Computed values

- cubic BaF2 [No. 225], under 2.5 GPa: PBEsol+D3(BJ) electron effective mass 0.48 m_0
- Ti3W3Al2 [R32]: PET-OMat-S (machine-learned potential) volume per atom 15.9 Å3/atom
- ScTiRu2 [P4/mmm]: DFT (PBEsol) volume per atom 14.9 Å3/atom
- IrRhNiAl3 [P4mm]: DFT (PBEsol) Poisson's ratio (Voigt–Reuss–Hill average) 0.314, isotropic aggregate V_P 5.898 km/s, transverse elastic wave velocity in the polycrystal 3.072 km/s, θ_D from the mean sound velocity 437.9 K
- Sc2Si [P63/mmc]: PET-OMAD-S (machine-learned potential) lowest optical-branch frequency at the BZ center (negative for an imaginary mode) 151.7 cm-1
- Al2 As1 Sb1 [No. 115], (001)-plane biaxial strain: -2%: DFT (PBEsol) lattice strain Δd/d_0 of the (001) planes 1.958 %
- hcp Mg [P63/mmc]: DFT (PBE) bulk modulus 38 GPa [experimental value: bulk modulus = 34.6 GPa (single crystal, from single-crystal elastic constants)]
- Si3 Sn1 [No. 156], (0001)-plane biaxial strain: -2.4%: vdW-DF-cx total energy per atom referenced to zero strain 14.93 meV per atom, mean in-plane stress (negative in compression) -4.250 GPa
- Al1 B1 P2 [No. 115], under 20 GPa: DFT (r2SCAN) m_h* (harmonic average over directions) 0.313 m_0
- L10 NiCu [P4/mmm]: DFT-LDA (remark: doubtful) near-Fermi-level density of states (DOS, window half-width ≈ 0.2 eV) 1.127 states/eV per atom
- 2H-GeC: TPSS computed band-gap energy 2.36 eV
- B2 MgLa, uniaxial strain ε = +2% along [001]: DFT (PBEsol) ρλ figure of merit for basal-plane transport 14.37 10⁻¹⁶ Ω m², ρλ product along [001] 14.18 10⁻¹⁶ Ω m², total energy per atom referenced to zero strain 0.854 meV per atom, axial stress under uniaxial loading (tensile positive) 0.455 GPa
- WC-type ZrTe, under uniaxial strain of +2.4% in the [0001] direction, other dimensions fixed: DFT (r2SCAN) (remark: doubtful) near-Fermi-level density of states (DOS, window half-width ≈ 0.2 eV) 0.143 states/eV per atom
- K4IBr3 [Pm-3m]: DFT (PBE) volume per atom 40.0 Å3/atom
- hexagonal La2O2S [P-3m1], +1.6% biaxial strain in the (0001) plane: DFT (PBEsol) electron effective mass 0.93 m_0
- zuktamrurite (FeP2): PET-OMAD-S (machine-learned potential) average lattice thermal conductivity at 300 K 67.88 W/m-K, mean phonon thermal conductivity κ_ph at 300 K, excluding phonon-isotope scattering 69.44 W/m-K
- bcc Na: WC near-Fermi-level density of states (DOS, window half-width ≈ 0.2 eV) 0.434 states/eV per atom, Fermi velocity averaged over the Fermi surface 11.27 10⁵ m/s, Drude plasma energy ħω_p averaged over directions 6.183 eV, directionally averaged resistivity–mean free path product 14.05 10⁻¹⁶ Ω m² [experimental value: plasma energy = 5.91 eV (from optical plasma edge, core polarisation neglected)]
- alpha-MgH2 [No. 136], +2.25% [001]/[100] shear strain: DFT (PBEsol) computed minimum vertical band gap 4.370 eV
- As1 Y1 [No. 225], using the ScAs cell parameters: DFT (r2SCAN) intrinsic resistivity at 300 K 12.7 uOhm cm
- Au1 Pd2 Sn1 [No. 187]: vdW-DF-cx (remark: doubtful: it relaxed to a cell whose proportions differ from the given one's by over 8%) near-Fermi-level density of states (DOS, window half-width ≈ 0.2 eV) 0.362 states/eV per atom, Fermi velocity averaged over the Fermi surface 6.389 10⁵ m/s
- C2 Hf1 Ti1 [No. 123]: optB88-vdW near-Fermi-level density of states (DOS, window half-width ≈ 0.4 eV) 0.155 states/eV per atom
- C2 Hf2 N1 Ta1 [No. 156]: DFT (r2SCAN) C33 508.0 GPa, C44 203.0 GPa, Drude plasma energy ħω_p averaged over directions 5.130 eV, ħω_p,ab 5.527 eV, unscreened plasma frequency along c 4.223 eV, directionally averaged resistivity–mean free path product 13.40 10⁻¹⁶ Ω m²
- cubic perovskite NaZnF3: DFT (PBE) (remark: without LO-TO splitting) highest-frequency Γ mode without LO–TO splitting 440 cm-1
- I1 Li1 [No. 186], +3% [11-20]/[0001] shear strain: DFT (r2SCAN) computed band-gap energy 5.09 eV [experimental value: I1 Li1 (P63mc): optical gap = 6.12 eV (film, exciton spectrum)]
- L12 ScGa3 [Pm-3m], -2.25% biaxial strain in the (111) plane, other dimensions held: DFT (PBE) lowest optical-branch frequency at the BZ center (negative for an imaginary mode) 135.9 cm-1
- KLuS2 [R-3m]: PET-OMAD-S (machine-learned potential) bulk modulus 43 GPa
- TaMo3 [P4/mmm], on the lattice of WMo3: DFT (r2SCAN) intrinsic resistivity at 300 K 4.1 uOhm cm
- rosiaite-type PbSb2O6, (0001)-plane biaxial strain: +2%: DFT (PBEsol) lattice strain Δd/d_0 of the (0001) planes -2.312 %
- TiH2 [P42/mnm]: rSCAN (remark: doubtful: it includes the strain energy of another functional's geometry) formation energy -0.36 eV per atom [experimental value: TiH2 (Fm-3m): formation enthalpy = -140 kJ/mol]
- BaAuAs [P63/mmc], on the lattice of BaAuSb: DFT (PBEsol) computed band-gap energy 0.00 eV
- Ba1 Pb1 Se2 [No. 123]: DFT-LDA (remark: doubtful: the cell and its end members may not have kept one structure) formation energy referenced to the Fm-3m phases of BaSe and PbSe 36.81 meV per atom
- rutile GeO2 [P42/mnm]: DFT (PBEsol) (remark: without LO-TO splitting) highest-frequency Γ mode without LO–TO splitting 817 cm-1 [experimental value: highest zone-centre phonon = 870 cm⁻¹ (rutile, single crystal, B2g, Raman)]